Computed values

[GGA-PBEsol] SrAu₂B₂ (Fddd), at the lattice parameters of SrIr₂B₂: D(E) averaged from about 0.2 eV below to about 0.2 eV above E_F = 0.348 states/eV per atom
[DFT-LDA] CoPt2Cu3 (Pmmm), +0.5% biaxial strain in the (001) plane: D(E) averaged from about 0.2 eV below to about 0.2 eV above E_F = 0.733 states/eV per atom, spin polarization near the Fermi level = -44.10 %, largest local magnetic moment (spin contribution) = 1.768 μB, orbital magnetic moment of the most magnetic element = 0.013 μB, E_strain = 0.703 meV per atom, mean in-plane stress (negative in compression) = 1.801 GPa
[MGGAC] FeCoSi (P3m1), +2% biaxial strain in the (11-20) plane: D(E) averaged from about 0.2 eV below to about 0.2 eV above E_F = 0.293 states/eV per atom, spin polarization near the Fermi level = 52.58 %, largest local magnetic moment (spin contribution) = 2.936 μB
[rev-vdW-DF2] Zr2VS4Se2 (P3m1), at 6 GPa: D(E) averaged from about 0.2 eV below to about 0.2 eV above E_F = 0.411 states/eV per atom, spin polarization near the Fermi level = -27.33 %, largest local magnetic moment (spin contribution) = 0.586 μB
[SCAN] NiZn₇ (Fm3̄m), biaxial ε_∥ = -3.6%, (111) plane: D(E) averaged from about 0.2 eV below to about 0.2 eV above E_F = 0.275 states/eV per atom
[GGA-PBEsol] Ce₂Co₂TiGeH₂ (P4mm): D(E) averaged from about 0.2 eV below to about 0.2 eV above E_F = 1.480 states/eV per atom, spin polarization near the Fermi level = 2.04 %, largest local magnetic moment (spin contribution) = 0.231 μB
[HSE12s] K2IrBr6 (Fm-3m): D(E) averaged from about 0.2 eV below to about 0.2 eV above E_F = 0.910 states/eV per atom
[HSEsol] Nb₆Sn₂As (P6̄2m): D(E) averaged from about 0.2 eV below to about 0.2 eV above E_F = 0.666 states/eV per atom
[DFT-LDA] TaPd (P4/nmm): D(E) averaged from about 0.2 eV below to about 0.2 eV above E_F = 0.568 states/eV per atom, Fermi-surface average of v_F = 4.470 10⁵ m/s, G_VRH = 69.70 GPa, Young's modulus E in the Hill approximation = 191.2 GPa, C11 = 294.8 GPa, C12 = 267.2 GPa
[rev-vdW-DF2] Ca5In4Al (P4/mmm): D(E) averaged from about 0.2 eV below to about 0.2 eV above E_F = 0.458 states/eV per atom
[GGA-PBEsol] La₂Co (R3̄m): D(E) averaged from about 0.2 eV below to about 0.2 eV above E_F = 0.996 states/eV per atom, Fermi-surface average of v_F = 3.834 10⁵ m/s
[r²SCAN+D3(BJ)] V₂Se₃ (C2/m), +0.8% strain applied along the [010] axis (remark: doubtful: the average over energy may be far from the value at the Fermi level itself, and can even change the other way): D(E) averaged from about 0.2 eV below to about 0.2 eV above E_F = 0.380 states/eV per atom
[rev-vdW-DF2] PbHgSe₂ (Amm2): D(E) averaged from about 0.2 eV below to about 0.2 eV above E_F = 0.342 states/eV per atom, Fermi-surface average of v_F = 3.837 10⁵ m/s
[rev-vdW-DF2] 1T''-VTe2 (C2/m), -1% biaxial strain in the (010) plane: D(E) averaged from about 0.2 eV below to about 0.2 eV above E_F = 0.555 states/eV per atom, E_strain = 1.353 meV per atom, mean in-plane stress (negative in compression) = -0.936 GPa
[GGA-PBEsol] PdCuSb₄ (P4/mmm): D(E) averaged from about 0.2 eV below to about 0.2 eV above E_F = 0.410 states/eV per atom
[HISS] Pu₂Pt₂Pb (P4/mbm): D(E) averaged from about 0.2 eV below to about 0.2 eV above E_F = 0.398 states/eV per atom, spin polarization near the Fermi level = 26.73 %, largest local magnetic moment (spin contribution) = 4.790 μB
[GGA-PBEsol] Pt₂In (P6₃/mmc), biaxial ε_∥ = +2%, (0001) plane: D(E) averaged from about 0.2 eV below to about 0.2 eV above E_F = 0.389 states/eV per atom, E_strain = 17.08 meV per atom, mean in-plane stress (negative in compression) = 7.843 GPa
[PBEsol+SOC] AlB2-type CrB₂, biaxial ε_∥ = +3%, (0001) plane: D(E) averaged from about 0.2 eV below to about 0.2 eV above E_F = 0.842 states/eV per atom, largest local magnetic moment (spin contribution) = 0.283 μB, max. abs. orbital moment on a single atom = 0.014 μB [measured: unstrained CrB2 (hexagonal C32 (AlB2-type), P6/mmm): ordered moment 0.5 μB (single crystal, for Cr, neutron scattering)]
[HSE] marcasite-type IrN₂: D(E) averaged from about 0.2 eV below to about 0.2 eV above E_F = 0.265 states/eV per atom
[DFT-LDA] Pu (Fm3̄m) (remark: not the ground state): D(E) averaged from about 0.2 eV below to about 0.2 eV above E_F = 4.726 states/eV per atom, Fermi-surface average of v_F = 2.061 10⁵ m/s, spin polarization near the Fermi level = 66.99 %, largest local magnetic moment (spin contribution) = 3.631 μB
[PBEsol+SOC] Ti₂Fe₂Ir₂SnAl (P4̄m2): D(E) averaged from about 0.2 eV below to about 0.2 eV above E_F = 0.438 states/eV per atom, largest local magnetic moment (spin contribution) = 0.637 μB, max. abs. orbital moment on a single atom = 0.014 μB
[BEEF-vdW] Nb₃MoRu₂ (P4/mmm), biaxially strained by +2% in the (001) plane, cell otherwise fixed: D(E) averaged from about 0.2 eV below to about 0.2 eV above E_F = 0.875 states/eV per atom, E_strain = 18.64 meV per atom, mean in-plane stress (negative in compression) = 9.342 GPa
[DFT-LDA] VAs₂ (I4/mmm): D(E) averaged from about 0.2 eV below to about 0.2 eV above E_F = 0.619 states/eV per atom, Fermi-surface average of v_F = 5.301 10⁵ m/s
[optB88-vdW] TiVGe₄ (F222), biaxial ε_∥ = +1.6%, (001) plane: D(E) averaged from about 0.2 eV below to about 0.2 eV above E_F = 0.479 states/eV per atom